[LDA] Mg2ZrSnO6 (P4/mmm): Hill shear modulus = 74.29 GPa, polycrystalline Young's modulus (Hill) = 195.6 GPa, c11 = 274.8 GPa, c12 = 177.6 GPa, c13 = 85.80 GPa
[PET-MAD-S 1.6 (machine-learned potential)] trigonal TiSiC2 (P3m1): Hill shear modulus = 107.1 GPa, polycrystalline Young's modulus (Hill) = 268.9 GPa, c11 = 359.6 GPa, c12 = 104.2 GPa, c13 = 80.93 GPa, c33 = 398.6 GPa
[SevenNet-l3i5 (machine-learned potential)] rhombohedral WMg6TeO12 (R-3): Hill shear modulus = 58.08 GPa, polycrystalline Young's modulus (Hill) = 150.5 GPa, c11 = 210.0 GPa, c12 = 89.58 GPa, c13 = 81.03 GPa, c33 = 183.6 GPa
[MACE-MPA-0 (machine-learned potential)] trigonal Nb3Ti3C2N4 (P3m1): Hill shear modulus = 138.3 GPa, polycrystalline Young's modulus (Hill) = 355.8 GPa, c11 = 461.1 GPa, c12 = 186.7 GPa, c13 = 206.3 GPa, c33 = 386.3 GPa
[PET-OMat-S (machine-learned potential)] trigonal TaZr2N3 (P-3m1): Hill shear modulus = 114.6 GPa, polycrystalline Young's modulus (Hill) = 300.7 GPa, c11 = 411.2 GPa, c12 = 175.6 GPa, c13 = 214.4 GPa, c33 = 363.4 GPa
[PET-OMat-S (machine-learned potential)] orthorhombic AlIrTa2 (Pmmm): Hill shear modulus = 85.39 GPa, polycrystalline Young's modulus (Hill) = 224.9 GPa, VRH Poisson's ratio = 0.317, longitudinal wave speed cL in a polycrystal = 4.641 km/s, vt (polycrystal) = 2.402 km/s, Debye temperature derived from elastic moduli = 315.7 K
[MACE-MPA-0 (machine-learned potential)] InBPSb (Pmm2) (remark: doubtful: the cell is unstable against strain in DFT): Hill shear modulus = 9.62 GPa, polycrystalline Young's modulus (Hill) = 27.20 GPa, VRH Poisson's ratio = 0.414, longitudinal wave speed cL in a polycrystal = 3.478 km/s, vt (polycrystal) = 1.333 km/s, Debye temperature derived from elastic moduli = 162.2 K
[Stillinger-Weber (force field)] trigonal ordered HgSe0.25Te0.75 (P3m1): Hill shear modulus = 15.24 GPa, polycrystalline Young's modulus (Hill) = 41.03 GPa, c11 = 66.01 GPa, c12 = 35.38 GPa, c13 = 31.89 GPa, c33 = 68.98 GPa
[PET-MAD-S 1.6 (machine-learned potential)] tetragonal AlCdS2F (P4/mmm): Hill shear modulus = 52.48 GPa, polycrystalline Young's modulus (Hill) = 134.5 GPa, c11 = 172.5 GPa, c12 = 99.28 GPa, c13 = 33.75 GPa, c33 = 246.4 GPa
[PET-MAD-S 1.6 (machine-learned potential)] trigonal Cd6S5Se (P3m1): Hill shear modulus = 15.27 GPa, polycrystalline Young's modulus (Hill) = 42.16 GPa, c11 = 81.54 GPa, c12 = 51.42 GPa, c13 = 44.56 GPa, c33 = 86.97 GPa
[PET-OMat-S (machine-learned potential)] monoclinic AgCo7Ta4 (C2/m): Hill shear modulus = 98.38 GPa, polycrystalline Young's modulus (Hill) = 254.0 GPa, VRH Poisson's ratio = 0.291, longitudinal wave speed cL in a polycrystal = 5.076 km/s, vt (polycrystal) = 2.756 km/s, Debye temperature derived from elastic moduli = 386.5 K
[PET-MAD-S 1.6 (machine-learned potential)] monoclinic Ga6TiNb (C2/m): Hill shear modulus = 73.06 GPa, polycrystalline Young's modulus (Hill) = 176.1 GPa
[PBE] cubic InN: Hill shear modulus = 50.35 GPa, polycrystalline Young's modulus (Hill) = 131.7 GPa, c11 = 151.4 GPa, c12 = 95.30 GPa, c44 = 74.50 GPa, VRH Poisson's ratio = 0.307
[EAM (force field)] trigonal AlCuCo (P3m1) (remark: doubtful: it relaxed to a cell whose proportions differ from the given one's by over 8%): Hill shear modulus = 30.17 GPa, polycrystalline Young's modulus (Hill) = 80.70 GPa, c11 = 133.8 GPa, c12 = 60.80 GPa, c13 = 49.35 GPa, c33 = 159.0 GPa
[SevenNet-0 (machine-learned potential)] monoclinic NiPtMnFe (P2/m) (remark: not the ground state): Hill shear modulus = 65.87 GPa, polycrystalline Young's modulus (Hill) = 176.9 GPa, VRH Poisson's ratio = 0.343, longitudinal wave speed cL in a polycrystal = 4.688 km/s, vt (polycrystal) = 2.294 km/s, Debye temperature derived from elastic moduli = 334.2 K
[MACE-MPA-0 (machine-learned potential)] La3Ge2N3O4 (Immm): Hill shear modulus = 78.68 GPa, polycrystalline Young's modulus (Hill) = 202.1 GPa, VRH Poisson's ratio = 0.284, longitudinal wave speed cL in a polycrystal = 6.075 km/s, vt (polycrystal) = 3.334 km/s, Debye temperature derived from elastic moduli = 469.9 K
[SevenNet-0 (machine-learned potential)] rhombohedral Ta3RuO8 (R-3): Hill shear modulus = 68.16 GPa, polycrystalline Young's modulus (Hill) = 185.8 GPa, c11 = 310.9 GPa, c12 = 194.0 GPa, c13 = 164.5 GPa, c33 = 374.3 GPa
[PET-OMat-S (machine-learned potential)] Pb6Se5Te (P-6m2): Hill shear modulus = 6.96 GPa, polycrystalline Young's modulus (Hill) = 19.63 GPa, VRH Poisson's ratio = 0.410
[PET-OMat-S (machine-learned potential)] rhombohedral LuLaH6 (R-3m): Hill shear modulus = 32.17 GPa, polycrystalline Young's modulus (Hill) = 85.57 GPa, c11 = 169.8 GPa, c12 = 49.03 GPa, c13 = 28.34 GPa, c33 = 204.7 GPa
[PBEsol] trigonal CaGe2 (P-3m1): Hill shear modulus = 28.78 GPa, polycrystalline Young's modulus (Hill) = 73.31 GPa, energy relative to the R-3m phase = 11.72 meV per atom, VRH Poisson's ratio = 0.274, longitudinal wave speed cL in a polycrystal = 4.498 km/s, vt (polycrystal) = 2.511 km/s
[PET-MAD-S 1.6 (machine-learned potential)] hexagonal Rb4PCl (P-6m2): Hill shear modulus = 4.37 GPa, polycrystalline Young's modulus (Hill) = 11.82 GPa, c11 = 25.35 GPa, c12 = 22.52 GPa, c13 = 4.27 GPa, c33 = 17.96 GPa
[MACE-MPA-0 (machine-learned potential)] ScGa2Al3N6 (P3m1): Hill shear modulus = 39.09 GPa, polycrystalline Young's modulus (Hill) = 108.5 GPa, c11 = 311.6 GPa, c12 = 113.9 GPa, c13 = 75.87 GPa, c33 = 294.7 GPa
[MACE-MPA-0 (machine-learned potential)] tetragonal Fe3MnN (P4/mmm): Hill shear modulus = 101.0 GPa, polycrystalline Young's modulus (Hill) = 258.1 GPa, c11 = 319.2 GPa, c12 = 125.2 GPa, c13 = 126.4 GPa, c33 = 353.4 GPa
[MACE-MPA-0 (machine-learned potential)] orthorhombic Ti2SnBaO6 (Pmm2) (remark: doubtful: it relaxed to a cell whose proportions differ from the given one's by over 8%): Hill shear modulus = 38.84 GPa, polycrystalline Young's modulus (Hill) = 94.36 GPa, VRH Poisson's ratio = 0.215, longitudinal wave speed cL in a polycrystal = 4.683 km/s, vt (polycrystal) = 2.822 km/s, Debye temperature derived from elastic moduli = 374.7 K
[PBE] epsilon-FeSi: Hill shear modulus = 139.1 GPa, polycrystalline Young's modulus (Hill) = 344.6 GPa, c11 = 382.1 GPa, c12 = 138.3 GPa, c44 = 151.9 GPa; vs experimental value: shear modulus 116.5 GPa (ultrasonic interferometry with synchrotron X-rays), Young's modulus 310 GPa, C11 316.7 GPa (single crystal, 300 K), C12 112.9 GPa (single crystal, 292.8 K, ultrasonic pulse-echo), C44 125.2 GPa (single crystal, 300 K)
[MACE-MPA-0 (machine-learned potential)] rhombohedral Ga2Zn3O6 (R3m): Hill shear modulus = 46.51 GPa, polycrystalline Young's modulus (Hill) = 126.5 GPa, c11 = 213.1 GPa, c12 = 140.9 GPa, c13 = 97.05 GPa, c33 = 258.9 GPa
[PET-OMat-S (machine-learned potential)] monoclinic VZr3B4 (Pm): Hill shear modulus = 141.3 GPa, polycrystalline Young's modulus (Hill) = 335.7 GPa, VRH Poisson's ratio = 0.188, longitudinal wave speed cL in a polycrystal = 7.755 km/s, vt (polycrystal) = 4.807 km/s, Debye temperature derived from elastic moduli = 680.1 K
[MACE-MPA-0 (machine-learned potential)] cubic Rh (Fm-3m): Hill shear modulus = 149.2 GPa, polycrystalline Young's modulus (Hill) = 383.6 GPa, c11 = 441.1 GPa, c12 = 225.9 GPa, c44 = 185.8 GPa, VRH Poisson's ratio = 0.285; vs experimental value: shear modulus 153 GPa, Young's modulus 373 GPa (mechanical resonance at room temperature), C11 413 GPa (single crystal), C12 194 GPa (single crystal), C44 184.1 GPa (single crystal, 300 K), Poisson's ratio 0.26 (fcc)
[Stillinger-Weber (force field)] tetragonal ordered Cd0.5Hg0.5Se (P-4m2): Hill shear modulus = 24.59 GPa, polycrystalline Young's modulus (Hill) = 63.81 GPa, c11 = 88.17 GPa, c12 = 29.80 GPa, c13 = 39.72 GPa, c33 = 78.26 GPa
[MACE-MPA-0 (machine-learned potential)] trigonal TiVN2 (P-3m1): Hill shear modulus = 140.4 GPa, polycrystalline Young's modulus (Hill) = 364.3 GPa, c11 = 487.7 GPa, c12 = 182.5 GPa, c13 = 216.8 GPa, c33 = 487.8 GPa
[SevenNet-0 (machine-learned potential)] NbNF (Pmn21): Hill shear modulus = 45.82 GPa, polycrystalline Young's modulus (Hill) = 122.9 GPa, VRH Poisson's ratio = 0.341, longitudinal wave speed cL in a polycrystal = 6.015 km/s, vt (polycrystal) = 2.956 km/s, Debye temperature derived from elastic moduli = 417.2 K
[EAM (force field)] monoclinic Al6WTi (C2/m) (remark: doubtful: it relaxed to a cell whose proportions differ from the given one's by over 8%): Hill shear modulus = 25.58 GPa, polycrystalline Young's modulus (Hill) = 69.46 GPa, VRH Poisson's ratio = 0.358, longitudinal wave speed cL in a polycrystal = 4.877 km/s, vt (polycrystal) = 2.295 km/s, Debye temperature derived from elastic moduli = 300.1 K